At the HISS level, the (1 0 0) orthorhombic Rb<sub>2</sub>AgVSe<sub>4</sub> surface [Fddd, orthorhombic] (5.9 Å film) shows a largest spin moment on one atom of 2.088 μB.
At the TASK level, CoO [P63mc] (remark: not the ground state) shows a largest spin moment on one atom of 2.584 μB. Experiment gives CoO (NaCl type, Fm-3m) an ordered moment of 3.8 μB (for Co, extrapolated to 0 K).
According to hybrid DFT (HSE06), a 2D slab of rhombohedral Co<sub>3</sub>NiO<sub>8</sub> [R-3m, rhombohedral] (2 layers) has a largest spin moment on one atom of 1.066 μB.
At the DFT (PBEsol) level, the (1 0 0) zircon-type ytterbium orthovanadate surface (3.5 Å film) (remark: 4f levels left out; 4f moments left out) shows a largest spin moment on one atom of 0.000 μB.
According to HISS, a slab cut parallel to the (100) plane of Rb<sub>3</sub>NiO<sub>2</sub> (about 9 Å thick, with Cs for the outermost Rb) has a largest spin moment on one atom of 0.939 μB.
According to hybrid DFT (HSE06), TaRuO4 [I41md] has a largest spin moment on one atom of 0.697 μB.
At the HSE12s level, a neutral Se vacancy defect (next to 3 Zr) in trigonal LiZrMn<sub>2</sub>Se<sub>6</sub> [P-3m1, trigonal] (30-atom cell) shows a largest spin moment on one atom of 4.264 μB.
At the PBEsol+D3(BJ) level, Li3CeBi2 [P-3m1, #164] shows a largest spin moment on one atom of 0.828 μB.
According to sX-LDA, a neutral Bi vacancy defect in tetragonal Ga<sub>2</sub>SbBi [P-4m2, tetragonal] (32-atom cell) has a largest spin moment on one atom of 0.046 μB.
At the PBEsol+SOC level, wolframite-type nickel molybdate (remark: not the ground state) shows a largest spin moment on one atom of 1.488 μB and a largest orbital moment on one atom, in size of 0.147 μB. In the lab, NiMoO4 (C2/m) shows an ordered moment of 1.45 μB (for Ni, 1.5 K, neutron powder diffraction).
According to HISS, a slab cut parallel to the (10-10) plane of KCoCl<sub>3</sub> (about 12 Å thick (on the ordered crystal's own axes), with Cs for the outermost K) has a largest spin moment on one atom of 2.700 μB.
According to EV93, GdVO4 [I41/amd] has a largest spin moment on one atom of 6.757 μB.
At the LDA+U level, Pd at the Ni position in ilmenite nickel titanate [R-3, rhombohedral] (1 in 8) (remark: not the ground state) shows a largest spin moment on one atom of 1.714 μB.
At the DFT (PBEsol) level, tetragonal MgMnSe<sub>2</sub> [P-4m2, tetragonal] shows a largest spin moment on one atom of 4.278 μB, a magnetocrystalline anisotropy (positive for an easy axis) of 0.026 meV/atom, a magnetocrystalline anisotropy per volume (positive for an easy axis) of 0.164 MJ/m³ and an orbital moment of the most magnetic element of 0.012 μB.
According to DFT (LDA), CaRuO4 [I41/amd] has a largest spin moment on one atom of 0.912 μB.
At the r2SCAN+D3(BJ)-ATM level, a neutral P vacancy defect (site 1 of 2) in tetragonal ordered Rb<sub>0.5</sub>Na<sub>0.5</sub>MgP [P4mm, tetragonal] (24-atom cell) shows a largest spin moment on one atom of 0.038 μB.